First-principles data

Q: What does PET-OMat-S+D3(BJ) (machine-learned potential) give for ordered CdS0.5Se0.5 [P3m1] (-1% biaxial strain in the (0001) plane)?
A: The volume is 26.6 Å³/atom.

Q: What does DFT (r2SCAN) give for LaLuAl2O6 [P-3m1] (+0.75% biaxial strain in the (11-20) plane)?
A: The strain normal to the (11-20) plane is -0.961 %.

Q: What does DFT (r2SCAN) give for Mg3Cd3Zn2O8 [Pmm2] (+1.5% biaxial strain in the (001) plane)?
A: The lattice constant a is 3.150 Å, the lattice constant b is 9.013 Å, the lattice constant c is 6.272 Å, the density is 6.237 g/cm³, the mean distance to the nearest neighbour is 2.141 Å and the shortest distance from Mg to its first shell of neighbours is 2.089 Å.

Q: What does DFT (PBE) give for ordered Sc0.8In0.2N [R-3m] (+1.5% biaxial strain in the (10-10) plane)?
A: The strain normal to the (10-10) plane is -0.735 %.

Task: estimate the PET-OMat-S (machine-learned potential) result for HfZr2TiSi4 [Pm].
Answer: volume 16.9 Å³/atom

Task: estimate the PET-OMat-S+D3(BJ) (machine-learned potential) result for VSnS4 [P3m1] (-1.5% biaxial strain in the (0001) plane).
Answer: volume 19.5 Å³/atom

Q: What does SevenNet-l3i5 (machine-learned potential) give for LiZn2Tl [I4/mmm] (remark: without LO-TO splitting)?
A: The top optical phonon is 294 cm-1.

Q: What does DFT (r2SCAN) give for GeSiN2O [P21] (+1.5% biaxial strain in the (100) plane)?
A: The volume is 13.1 Å³/atom.

Q: What does DFT (r2SCAN) give for PtSi [P63mc]?
A: The density of states within about 0.2 eV of the Fermi level is 0.290 states/eV per atom, the mean Fermi velocity is 10.20 10⁵ m/s and the energy relative to the Pnma structure is 275.1 meV/atom.

Task: estimate the PET-MAD-S 1.6 (machine-learned potential) result for Sn7Si5 [C2].
Answer: volume 28.4 Å³/atom

Task: estimate the DFT (PBE) result for TaVCN [Pmm2] (+0.75% uniaxial strain along [100]).
Answer: volume 10.2 Å³/atom

Task: estimate the vdW-DF-C09 result for Bi2RuVO6 [P4/mmm] (at 8 GPa).
Answer: density of states within about 0.2 eV of the Fermi level 0.612 states/eV per atom, spin polarisation near the Fermi level 48.24 % and largest spin moment on one atom 0.847 μB

As measured, unstrained CuFe (alloy, Fm-3m) has a saturation moment per atom of 1.162 μB (0 K, saturation magnetization).
Q: What does DFT (PBE) give for CuFe [P-6m2] (-2% biaxial strain in the (10-10) plane)?
A: The net moment is 1.25 μB/atom.

Q: What does DFT (PBE) give for ordered Sc0.6Al0.4N [R-3m] (+1% biaxial strain in the (11-20) plane)?
A: The energy relative to the unstrained cell is 3.007 meV/atom and the mean in-plane stress, positive in tension is 4.775 GPa.

Task: estimate the DFT (r2SCAN) result for Sn6PbSi3 [Cm] (-3% uniaxial strain along [100]).
Answer: calculated band gap 0.00 eV

Q: What does PBE+D3 give for Cd2MgZnSe4 [P2221]?
A: The energy of formation is -0.78 eV/atom.